Computed values

- Na2PdBr6 (space group R-3): PET-OMat-S+D3(BJ) (machine-learned potential) elastic stiffness constant C44 10.44 GPa, Hill-averaged Poisson ratio 0.297
- W2CoPtNi2 (space group P4mm): PET-OMat-S (machine-learned potential) elastic stiffness constant C44 135.2 GPa, Hill-averaged Poisson ratio 0.330, polycrystalline P-wave velocity 4.802 km/s, transverse acoustic velocity v_T in polycrystalline form 2.422 km/s, Debye temperature (elastic) 341.1 K
- 9R-ZnS (space group R3m): PET-MAD-S 1.6+D3(BJ) (machine-learned potential) elastic stiffness constant C44 28.07 GPa, Hill-averaged Poisson ratio 0.313, polycrystalline P-wave velocity 5.407 km/s, transverse acoustic velocity v_T in polycrystalline form 2.823 km/s, Debye temperature (elastic) 350.5 K; vs observed: ZnS (F-43m): transverse speed of sound 2.78 km/s (from the shear modulus and density); ZnS (phase not stated): Poisson's ratio 0.3, longitudinal speed of sound 5.51 km/s; ZnS (β (cubic), F-43m): Debye temperature 340 K (single crystal)
- Ba4N2BrI (space group R-3m): MACE-MPA-0 (machine-learned potential) elastic stiffness constant C44 18.41 GPa, Hill-averaged Poisson ratio 0.321, polycrystalline P-wave velocity 3.299 km/s, transverse acoustic velocity v_T in polycrystalline form 1.695 km/s, Debye temperature (elastic) 179.6 K
- Cd4Zn2S3Te3 (space group P3m1): PBEsol elastic stiffness constant C44 14.39 GPa, Hill-averaged Poisson ratio 0.348, polycrystalline P-wave velocity 3.782 km/s, transverse acoustic velocity v_T in polycrystalline form 1.826 km/s, Debye temperature (elastic) 203.1 K
- Fe2Co2Si (space group R-3m): PBEsol elastic stiffness constant C44 98.12 GPa, Hill-averaged Poisson ratio 0.294, polycrystalline P-wave velocity 6.826 km/s, transverse acoustic velocity v_T in polycrystalline form 3.689 km/s, Debye temperature (elastic) 557.3 K
- KScTe4 (space group P4/nbm): PET-OMat-S (machine-learned potential) elastic stiffness constant C44 9.93 GPa, Hill-averaged Poisson ratio 0.256, polycrystalline P-wave velocity 3.142 km/s, transverse acoustic velocity v_T in polycrystalline form 1.798 km/s, Debye temperature (elastic) 185.6 K
- RaP2O6 (space group P-31m), using the RaAs2O6 cell parameters: PET-MAD-S 1.6 (machine-learned potential) elastic stiffness constant C44 44.58 GPa, Hill-averaged Poisson ratio 0.190, polycrystalline P-wave velocity 5.465 km/s, transverse acoustic velocity v_T in polycrystalline form 3.382 km/s, Debye temperature (elastic) 460.6 K
- ZnInAsTe (space group R3m): PET-OMAD-S (machine-learned potential) elastic stiffness constant C44 19.24 GPa, Hill-averaged Poisson ratio 0.297, polycrystalline P-wave velocity 3.795 km/s, transverse acoustic velocity v_T in polycrystalline form 2.041 km/s, Debye temperature (elastic) 222.9 K
- L10 NiPd: PET-OMat-S (machine-learned potential) elastic stiffness constant C44 102.7 GPa, Hill-averaged Poisson ratio 0.333, polycrystalline P-wave velocity 5.025 km/s, transverse acoustic velocity v_T in polycrystalline form 2.513 km/s, Debye temperature (elastic) 355.4 K
- Cd3BeSe4 (space group R3m): PET-MAD-S 1.6 (machine-learned potential) elastic stiffness constant C44 16.61 GPa, Hill-averaged Poisson ratio 0.350, polycrystalline P-wave velocity 3.755 km/s, transverse acoustic velocity v_T in polycrystalline form 1.803 km/s, Debye temperature (elastic) 204.2 K
- BaBi2ZrO6 (space group R3): MACE-MPA-0+D3(BJ) (machine-learned potential) elastic stiffness constant C44 27.93 GPa, Hill-averaged Poisson ratio 0.418, polycrystalline P-wave velocity 4.024 km/s, transverse acoustic velocity v_T in polycrystalline form 1.513 km/s, Debye temperature (elastic) 200.0 K
- Co3NiCu2 (space group P4mm): PET-OMat-S (machine-learned potential) elastic stiffness constant C44 108.7 GPa, Hill-averaged Poisson ratio 0.307, polycrystalline P-wave velocity 5.480 km/s, transverse acoustic velocity v_T in polycrystalline form 2.892 km/s, Debye temperature (elastic) 430.7 K
- MnPt6Ni (space group P4/mmm): PET-OMat-S (machine-learned potential) elastic stiffness constant C44 88.54 GPa, Hill-averaged Poisson ratio 0.339, polycrystalline P-wave velocity 4.000 km/s, transverse acoustic velocity v_T in polycrystalline form 1.975 km/s, Debye temperature (elastic) 268.7 K
- Fe3CoNi4 (space group P4/mmm): EAM (force field) elastic stiffness constant C44 106.7 GPa, Hill-averaged Poisson ratio 0.324, polycrystalline P-wave velocity 5.174 km/s, transverse acoustic velocity v_T in polycrystalline form 2.638 km/s, Debye temperature (elastic) 392.9 K
- Os4Pt5 (space group I4/mmm): PET-OMat-S (machine-learned potential) elastic stiffness constant C44 161.7 GPa, Hill-averaged Poisson ratio 0.300, polycrystalline P-wave velocity 4.631 km/s, transverse acoustic velocity v_T in polycrystalline form 2.475 km/s, Debye temperature (elastic) 333.2 K
- Cu6MgGe (space group P4/mmm): PET-OMat-S (machine-learned potential) elastic stiffness constant C44 65.46 GPa, Hill-averaged Poisson ratio 0.367, polycrystalline P-wave velocity 4.548 km/s, transverse acoustic velocity v_T in polycrystalline form 2.087 km/s, Debye temperature (elastic) 297.9 K
- ordered AlTe0.5Se0.5 (space group P63mc): PET-MAD-S 1.6+D3(BJ) (machine-learned potential) elastic stiffness constant C44 8.22 GPa, Hill-averaged Poisson ratio 0.238
- CdHfN2 (space group P3m1): PET-OMAD-S+D3(BJ) (machine-learned potential) elastic stiffness constant C44 8.25 GPa, Hill-averaged Poisson ratio 0.392, polycrystalline P-wave velocity 4.924 km/s, transverse acoustic velocity v_T in polycrystalline form 2.079 km/s, Debye temperature (elastic) 297.0 K
- TmInTe2 (space group R-3m): MACE-MPA-0 (machine-learned potential) elastic stiffness constant C44 20.21 GPa, Hill-averaged Poisson ratio 0.214, polycrystalline P-wave velocity 2.810 km/s, transverse acoustic velocity v_T in polycrystalline form 1.695 km/s, Debye temperature (elastic) 172.3 K
- TiFeAs (space group P-62m): PET-OMat-S (machine-learned potential) elastic stiffness constant C44 85.21 GPa, Hill-averaged Poisson ratio 0.302, polycrystalline P-wave velocity 5.358 km/s, transverse acoustic velocity v_T in polycrystalline form 2.852 km/s, Debye temperature (elastic) 397.2 K
- TlMgSbBr6 (space group P312): PET-OMAD-S (machine-learned potential) elastic stiffness constant C44 7.50 GPa, Hill-averaged Poisson ratio 0.343, polycrystalline P-wave velocity 2.322 km/s, transverse acoustic velocity v_T in polycrystalline form 1.134 km/s, Debye temperature (elastic) 117.2 K
- Hf2Mo3Fe (space group R-3m): SevenNet-l3i5 (machine-learned potential) elastic stiffness constant C44 23.88 GPa, Hill-averaged Poisson ratio 0.430, polycrystalline P-wave velocity 4.368 km/s, transverse acoustic velocity v_T in polycrystalline form 1.535 km/s, Debye temperature (elastic) 201.0 K
- Ca3Mg2Au2P4 (space group P-3m1): PBEsol elastic stiffness constant C44 37.54 GPa, Hill-averaged Poisson ratio 0.254, polycrystalline P-wave velocity 5.039 km/s, transverse acoustic velocity v_T in polycrystalline form 2.896 km/s, Debye temperature (elastic) 348.8 K
- RbPbBi (space group P63mc), using the RbSnBi cell parameters: SevenNet-0 (machine-learned potential) elastic stiffness constant C44 6.38 GPa, Hill-averaged Poisson ratio 0.330, polycrystalline P-wave velocity 1.794 km/s, transverse acoustic velocity v_T in polycrystalline form 0.904 km/s, Debye temperature (elastic) 85.82 K
- Ce2TiO6 (space group P-3m1): MACE-MPA-0 (machine-learned potential) elastic stiffness constant C44 109.9 GPa, Hill-averaged Poisson ratio 0.344, polycrystalline P-wave velocity 6.597 km/s, transverse acoustic velocity v_T in polycrystalline form 3.215 km/s, Debye temperature (elastic) 467.1 K
- Fr3HI2 (space group P-3m1): PET-MAD-S 1.6+D3(BJ) (machine-learned potential) elastic stiffness constant C44 5.42 GPa, Hill-averaged Poisson ratio 0.262, polycrystalline P-wave velocity 1.625 km/s, transverse acoustic velocity v_T in polycrystalline form 0.924 km/s, Debye temperature (elastic) 83.56 K
- Cd2Hg2STe3 (space group P3m1): Stillinger-Weber (force field) elastic stiffness constant C44 17.00 GPa, Hill-averaged Poisson ratio 0.322, polycrystalline P-wave velocity 3.250 km/s, transverse acoustic velocity v_T in polycrystalline form 1.664 km/s, Debye temperature (elastic) 175.9 K
- MgHgPb2P4 (space group I-4), using the MgHgSn2P4 cell parameters: PBEsol elastic stiffness constant C44 30.99 GPa, Hill-averaged Poisson ratio 0.362, polycrystalline P-wave velocity 3.974 km/s, transverse acoustic velocity v_T in polycrystalline form 1.848 km/s, Debye temperature (elastic) 212.2 K
- Fe4CoPd2Ni (space group I4/mmm): SevenNet-l3i5 (machine-learned potential) elastic stiffness constant C44 65.32 GPa, Hill-averaged Poisson ratio 0.375, polycrystalline P-wave velocity 4.805 km/s, transverse acoustic velocity v_T in polycrystalline form 2.152 km/s, Debye temperature (elastic) 311.0 K
- FePt2Ag (space group P4/mmm): EAM (force field) elastic stiffness constant C44 61.42 GPa, Hill-averaged Poisson ratio 0.369, polycrystalline P-wave velocity 3.881 km/s, transverse acoustic velocity v_T in polycrystalline form 1.769 km/s, Debye temperature (elastic) 245.4 K
- PtIrNi (space group P3m1): SevenNet-0 (machine-learned potential) elastic stiffness constant C44 45.07 GPa, Hill-averaged Poisson ratio 0.384, polycrystalline P-wave velocity 4.456 km/s, transverse acoustic velocity v_T in polycrystalline form 1.931 km/s, Debye temperature (elastic) 269.9 K